DFT results

Compound & Space group & Case & Method & Remark & Calculated bandgap energy [eV] & observed \\
\hline
monoclinic tritin tetraoxide (Sn3O4) & P21/c & +3% biaxial strain in the (100) plane & HSEsol & - & 2.58 & Sn3O4 (P21/c): band gap = 2.61 eV (nanostructure, diffuse reflectance) \\
tetragonal CoGeMg & P4/nmm & - & PBEsol+DMFT & - & 0.00 & - \\
tetragonal HgIn2Pt3 & P4/mmm & +4.5% biaxial strain in the (001) plane & HSE & - & 0.00 & - \\
orthorhombic C4Ge2Si3Sn3 & Pmm2 & - & HSE & - & 0.00 & - \\
rhombohedral CGe6Si3 & R3m & +1% uniaxial strain along [0001] & GGA-PBEsol & - & 0.00 & - \\
orthorhombic Cu2GeTe4Zn & Ama2 & - & PBE0 & doubtful & 0.97 & - \\
tetragonal elemental chlorine (Cl) & I4/m & - & B1WC & - & 4.09 & - \\
orthorhombic Al6NbW & Cmmm & - & GGA-PBEsol & - & 0.00 & - \\
orthorhombic AsBaCo2Ga & Cmme & spins ferromagnetic & GGA-PBEsol & - & 0.00 & - \\
alpha-tetrathiafulvalene (C6H4S4) & P21/c & - & GW (G₀W₀@r2SCAN) & - & 3.14 & - \\
monoclinic CdPb5Se6 & C2/m & - & SCAN & - & 0.98 & - \\
ScZr4TiSi4 & P4/m & - & HSE & - & 0.00 & - \\
B19 PdTi & - & +0.5% uniaxial strain along [001] & r²SCAN & - & 0.00 & - \\
rhombohedral Ga3In2N5 & R3m & +0.5% uniaxial strain along [11-20] & r²SCAN & - & 0.50 & Ga3In2N5 (alloy, P63mc): band gap = 2.05 eV (film, optical transmission) \\
monoclinic InSeTl & C2/m & - & LDA (VWN) & - & 0.00 & - \\
orthorhombic Hf3Zn5 & Pmmm & - & HSE & - & 0.00 & - \\
cubic Bi4Co3IrTi4 & P-43m & - & HSE & - & 0.88 & - \\
SiH2Br2 & C2/c & at 6 GPa & r2SCAN+D3(BJ) & - & 4.89 & - \\
Al2TeO6 & P-31m & +3% biaxial strain in the (11-20) plane & HSE03 & - & 3.02 & - \\
Rh4Fe & R-3m & at 4 GPa & GGA-PBEsol & - & 0.00 & - \\
monoclinic Bi2SbSc6Te3 & C2/m & -1.5% biaxial strain in the (001) plane & HSE12s+SOC & - & 0.00 & - \\
alpha-elemental nitrogen & Pa-3 & -3.6% uniaxial strain along [110], other dimensions held & rVV10 & - & 6.93 & N2 (Pa-3): optical gap = 8.5 eV (film, 6 K, VUV absorption) \\
monoclinic chromium selenide bromide (CrSeBr) & C2/m & - & r²SCAN & - & 1.15 & - \\
B2NSb & - & nanosheet, +0.75% biaxial strain in its plane & PBE0@PBE & - & 1.59 & - \\
rhombohedral PtS6Se2Zr3 & R-3m & -1.6% uniaxial strain along [0001] & r²SCAN & - & 0.35 & - \\
F & R-3m & at 2 GPa & r2SCAN+D3(BJ) & doubtful: two programs disagree under rVV10 & 3.17 & - \\
rhombohedral Al2CaSb2 & R-3m & - & r²SCAN & - & 0.16 & - \\
delafossite CuO2Sc & R-3m & +4.5% biaxial strain in the (11-20) plane, other dimensions held & HSE & - & 3.53 & unstrained CuO2Sc (3-layer polytype, R-3m): optical gap = 3.88 eV (powder, UV-vis absorption spectra) \\
tetragonal AlCo2Sn & I4/mmm & - & r²SCAN & - & 0.00 & - \\
orthorhombic Al4Co2Pd & Imm2 & - & vdW-DF-cx & - & 0.00 & - \\
hexagonal AlC2SiW2 & P63/mmc & - & HSE & - & 0.00 & - \\
monoclinic C12F8N4S2 & C2/m & at 1.5 GPa & HSE06+D3(BJ) & - & 0.79 & - \\